{"compound": "PtRuTiHfSb₂", "space_group": "Cc", "system": "uniaxial strain ε = +0.8% along [010]", "method": "r2SCAN+rVV10", "volume per atom [A^3/atom]": 20}
{"compound": "Mo₄ZrHf", "space_group": "F4̄3m", "method": "r2SCAN", "volume per atom [A^3/atom]": 18}
{"compound": "ZnHg₃Te₄", "space_group": "I4̄2m", "method": "r2SCAN", "lattice parameter a [Å]": 6.455, "length of lattice vector c [Å]": 12.89, "ρ [g/cm3]": 7.278, "mean nearest-neighbour (NN) spacing [Å]": 2.727}
{"compound": "AlWO₄", "space_group": "P2₁/c", "method": "SCAN", "remark": "doubtful: it includes the strain energy of another functional's geometry", "ΔE (vs. C2/m phase) [meV per atom]": 150.8}
{"compound": "BiCdSrF", "space_group": "P4/nmm", "system": "uniaxial strain ε = -1% along [110]", "method": "r2SCAN", "calculated minimum direct energy gap [eV]": 0.837}
{"compound": "Ag₃Ti₂", "space_group": "C2/m", "method": "AM05+SOC", "magnetic moment per atom [μB per atom]": 0.4}
{"compound": "Rb₄SeTe", "space_group": "P4/mmm", "method": "PBEsol", "ΔE_f [eV per atom]": -1.0}
{"compound": "Ta₄Ti₂ZrHfGe₄", "space_group": "Amm2", "method": "HSE06", "ΔE_f [eV per atom]": -0.6}
{"compound": "Mn₄Mg₄Si₃Ge", "space_group": "I4mm", "method": "r2SCAN+rVV10", "remark": "not the ground state", "magnetic moment per atom [μB per atom]": 0.8}
{"compound": "Cu2Sb-type AlMnGe", "system": "uniaxial strain ε = +2% along [001]", "method": "vdW-DF-cx", "magnetic moment per atom [μB per atom]": 0.7, "measured": "unstrained AlMnGe (Cu2Sb type, P4/nmm): saturation moment per atom 0.567 μB (spontaneous moment)"}
{"compound": "TiSiC2", "space_group": "Pmn21", "method": "PBEsol", "minimum optical phonon frequency ω_min at the Γ point (imaginary modes negative) [1/cm]": 167.2}
{"compound": "Lu₃C", "space_group": "Immm", "method": "HISS", "DOS within ~0.2 eV of E_F [states/eV per atom]": 0.895, "mean carrier speed at the Fermi energy [10⁵ m/s]": 2.180, "polycrystalline shear modulus in the Voigt-Reuss-Hill approximation [GPa]": 46.73, "polycrystalline Young's modulus (Hill) [GPa]": 113.1, "ν (Hill average)": 0.210, "longitudinal sound speed in the polycrystalline material [km s⁻¹]": 3.661}
{"compound": "Mo₅Nb₃", "space_group": "Cmmm", "method": "r2SCAN+SOC", "calculated electronic band gap [eV]": 0.0}
{"compound": "Al₃GaInN₅", "space_group": "R3m", "system": "(0001) plane strained biaxially by +1.5%", "method": "PET-OMAD-S (machine-learned potential)", "volume per atom [A^3/atom]": 12}
{"compound": "Cu₂PtZr", "space_group": "P4/mmm", "method": "BLYP", "remark": "without LO-TO splitting", "ω_max(Γ) [1/cm]": 173}
{"compound": "wolframite-type TaScO₄", "method": "LDA", "remark": "doubtful: it includes the strain energy of another functional's geometry", "ΔE_f [eV per atom]": -3.6}
{"compound": "La₃Y₂LuSb₃Bi₃", "space_group": "Cm", "method": "optB88-vdW", "DOS within ~0.4 eV of E_F [states/eV per atom]": 0.179}
{"compound": "Cd₅STe₄", "space_group": "Imm2", "method": "r2SCAN", "minimum optical phonon frequency ω_min at the Γ point (imaginary modes negative) [1/cm]": 29.92, "mean κ_lat (T = 300 K) [W/m·K]": 3.651, "lattice thermal conductivity (κ_xx + κ_yy + κ_zz)/3 at 300 K with one isotope per element [W/m·K]": 3.688}
{"compound": "Ni2Ag3", "space_group": "R-3m", "method": "r2SCAN", "DOS within ~0.2 eV of E_F [states/eV per atom]": 0.773, "spin polarization near E_F [%]": -62.94}
{"compound": "Ca₃SiO", "space_group": "Imma", "method": "HSE06", "calculated minimum direct energy gap [eV]": 0.589, "measured": "band gap 0.87 eV (powder, diffuse reflectance)"}
{"compound": "α-As2Te3", "space_group": "C2/m", "system": "+2% biaxial strain in the (001) plane", "method": "LDA", "remark": "without LO-TO splitting", "ω_max(Γ) [1/cm]": 193, "measured": "unstrained As2Te3 (alpha, monoclinic, C2/m): highest zone-centre phonon 200 cm⁻¹ (powder, 300 K, Raman spectroscopy)"}
{"compound": "HfCu", "space_group": "P4/nmm", "system": "on the lattice of HfPd", "method": "SOGGA", "remark": "without LO-TO splitting", "ω_max(Γ) [1/cm]": 161}
{"compound": "B2 AlRu", "space_group": "Pm3̄m", "system": "uniaxial strain ε = -3% along [111]", "method": "PBEsol", "bulk resistivity at room temperature [μΩ-cm]": 6, "measured": "unstrained AlRu (Pm-3m): resistivity 14.3 μΩ cm (polycrystal, 300 K, van der Pauw)"}
{"compound": "KCdP", "space_group": "P-6m2", "method": "LDA", "remark": "without LO-TO splitting", "ω_max(Γ) [1/cm]": 308}
{"compound": "AlAu₂Y", "space_group": "Fm3̄m", "system": "using the ZrAu₂Al cell parameters", "method": "AM05", "DOS within ~0.2 eV of E_F [states/eV per atom]": 0.392, "mean carrier speed at the Fermi energy [10⁵ m/s]": 7.945}
{"compound": "AlCuNiTi", "space_group": "F4̄3m", "method": "HSE06", "remark": "without LO-TO splitting", "ω_max(Γ) [1/cm]": 310}
{"compound": "Co₄MnY", "space_group": "F4̄3m", "method": "HSE06", "calculated electronic band gap [eV]": 0.0}
{"compound": "Zr2Fe", "space_group": "I4/mcm", "method": "BLYP", "DOS within ~0.4 eV of E_F [states/eV per atom]": 1.087}
{"compound": "stannite CdCu₂GeTe₄", "system": "uniaxial strain ε = +1.6% along [001]", "method": "LDA", "remark": "without LO-TO splitting", "ω_max(Γ) [1/cm]": 220}
{"compound": "Ba2AuO2Cl", "space_group": "R-3m", "method": "DSH+SOC", "calculated minimum direct energy gap [eV]": 4.999}
{"compound": "BiBaLi", "space_group": "P4/nmm", "method": "PBEsol", "volume per atom [A^3/atom]": 31}
{"compound": "Y2CBr2", "space_group": "R-3m", "method": "PBE0", "calculated minimum direct energy gap [eV]": 2.333}